SrMn2BiO6 (space group No. 107), magnetic ordering: ferromagnetic by DFT-PBEsol -> a-axis length 5.426 Å, unit-cell parameter c 7.760 Å, mass density 7.306 g/cm3, avg. NN distance rNN 2.020 Å
AuSn2 (space group No. 61) by DFT-PBE -> a-axis length 7.050 Å, unit-cell edge length b 7.161 Å, unit-cell parameter c 12.13 Å, mass density 9.426 g/cm3, avg. NN distance rNN 2.792 Å, shortest Au–neighbor distance in the first coordination shell 2.790 Å; vs lab value: a = 6.86 Å (oP24, on the paper's own axes), density 10.07 g/cm³ (ε, orthorhombic)
Na9Sn4 (space group No. 63), biaxial ε∥ = +1%, (001) plane by DFT (r2SCAN) -> a-axis length 5.442 Å, unit-cell edge length b 9.437 Å, unit-cell parameter c 28.85 Å, mass density 3.057 g/cm3, avg. NN distance rNN 3.125 Å, shortest Na–neighbor distance in the first coordination shell 3.135 Å; vs lab value: Na9Sn4 (Cmcm): a = 5.42, b = 9.39, c = 29.62 Å (diffraction, on the paper's own axes)
AlBNAs (space group R3m), -2.25% biaxial strain in the (10-10) plane by DFT-PBEsol -> a-axis length 3.254 Å, unit-cell parameter c 15.89 Å, mass density 4.404 g/cm3, avg. NN distance rNN 1.771 Å, shortest B–neighbor distance in the first coordination shell 1.567 Å, distance from B to its farthest first-shell neighbor 1.567 Å
CoNiGe2 (space group Pmn21), -1% biaxial strain in the (001) plane by DFT-PBE -> a-axis length 3.372 Å, unit-cell edge length b 5.265 Å, unit-cell parameter c 6.020 Å, mass density 8.170 g/cm3, avg. NN distance rNN 2.338 Å, shortest Ni–neighbor distance in the first coordination shell 2.325 Å
hexagonal Laves phase ScOs2, ε_[1-100] = +0.5%, uniaxial by DFT (r2SCAN) (remark: doubtful: the k-mesh, or the interpolation on it, may be too coarse) -> a-axis length 5.184 Å, unit-cell parameter c 8.572 Å; vs lab value: unstrained ScOs2 (hexagonal Laves C14, MgZn2-type, P63/mmc): a = 5.179, c = 8.484 Å (300 K, powder XRD)
Sc2TiGeO7 (space group No. 36) by DFT-PBE -> a-axis length 3.631 Å, unit-cell edge length b 25.43 Å, unit-cell parameter c 5.361 Å, mass density 4.327 g/cm3, avg. NN distance rNN 1.911 Å
CrCuHgZn (space group No. 99), 8 GPa by DFT-PBEsol -> a-axis length 2.961 Å, unit-cell parameter c 6.396 Å, mass density 11.30 g/cm3, avg. NN distance rNN 2.560 Å, mean distance d_avg of the 9 nearest atoms from the Cu site 2.619 Å
Pb2ZrTiO6 (PZT 50/50) (space group No. 123) by DFT-PBEsol -> a-axis length 5.682 Å, unit-cell parameter c 4.059 Å, mass density 8.229 g/cm3, avg. NN distance rNN 2.148 Å, minimum pair distance r_min around Pb sites 2.841 Å
BiSbO4 (space group P-4m2), at 15 GPa by DFT-PBEsol -> a-axis length 3.581 Å, unit-cell parameter c 5.471 Å, mass density 9.345 g/cm3, avg. NN distance rNN 2.163 Å, relative volume change -8.276 %
Cs2MnZnF6 (space group No. 123) by PBE+U -> a-axis length 4.353 Å, unit-cell parameter c 8.663 Å
Sn2GeSiO8 (space group No. 47), biaxial ε∥ = +2%, (100) plane by DFT (r2SCAN) -> a-axis length 2.962 Å, unit-cell edge length b 6.579 Å, unit-cell parameter c 6.603 Å, mass density 6.015 g/cm3, avg. NN distance rNN 1.933 Å, shortest Si–neighbor distance in the first coordination shell 1.867 Å
VO2 (space group Pnma) by DFT-PBEsol -> a-axis length 5.875 Å, unit-cell edge length b 3.799 Å, unit-cell parameter c 8.378 Å, mass density 2.946 g/cm3, avg. NN distance rNN 1.789 Å; vs lab value: VO2 (P21/c): density 4.65 g/cm³
BaYCu2O5 (space group No. 123) by DFT-PBE -> a-axis length 3.892 Å, unit-cell parameter c 7.564 Å, mass density 6.281 g/cm3, avg. NN distance rNN 2.115 Å
SrAl2Si2 (space group No. 164) by DFT-PBE -> a-axis length 4.210 Å, unit-cell parameter c 7.447 Å, mass density 2.873 g/cm3, avg. NN distance rNN 2.668 Å; vs lab value: a = 4.19, c = 7.429 Å (trigonal CaAl2Si2-type, powder XRD)
Ti2Fe2Pb (space group No. 127) by DFT-PBE -> a-axis length 7.085 Å, unit-cell parameter c 3.183 Å
simple cubic antimony by DFT-PBE -> a-axis length 3.116 Å, mass density 6.684 g/cm3, avg. NN distance rNN 3.116 Å; vs lab value: a = 3.16 Å (diffraction); Sb (alpha (grey), rhombohedral, R-3m): density 6.68 g/cm³ (298 K)
HgSnAsBi (space group No. 160), 4 GPa by DFT-PBE -> a-axis length 4.426 Å, unit-cell parameter c 22.82 Å, mass density 7.762 g/cm3, avg. NN distance rNN 2.685 Å, shortest Sn–neighbor distance in the first coordination shell 2.723 Å, distance from Sn to its farthest first-shell neighbor 2.875 Å
ScIn2Fe3O9 (space group No. 36) by PBE+U -> a-axis length 10.16 Å, unit-cell edge length b 5.864 Å, unit-cell parameter c 12.06 Å
CuAu-ordered GaInSb2 (space group P-4m2) by DFT-PBEsol -> a-axis length 4.459 Å, unit-cell parameter c 6.346 Å, mass density 5.634 g/cm3, avg. NN distance rNN 2.706 Å
In2PAs (space group R3m), -1.2% biaxial strain in the (0001) plane by DFT-PBE -> a-axis length 4.242 Å, unit-cell parameter c 21.20 Å, mass density 5.060 g/cm3, avg. NN distance rNN 2.597 Å, shortest In–neighbor distance in the first coordination shell 2.581 Å, distance from In to its farthest first-shell neighbor 2.672 Å
CsCl-type LiMg by DFT-PBEsol -> a-axis length 3.409 Å, mass density 1.309 g/cm3, avg. NN distance rNN 2.952 Å
Zn2SiGeN4 (space group No. 7), biaxial ε∥ = +2%, (001) plane by DFT-PBEsol -> a-axis length 5.212 Å, unit-cell edge length b 5.449 Å, unit-cell parameter c 8.122 Å, mass density 5.387 g/cm3, avg. NN distance rNN 1.843 Å, shortest Zn–neighbor distance in the first coordination shell 2.023 Å
In10SbP3As6 (space group No. 1) by DFT-PBEsol -> a-axis length 6.087 Å, unit-cell edge length b 9.585 Å, unit-cell parameter c 9.588 Å, mass density 5.380 g/cm3, avg. NN distance rNN 2.597 Å, shortest In–neighbor distance in the first coordination shell 2.554 Å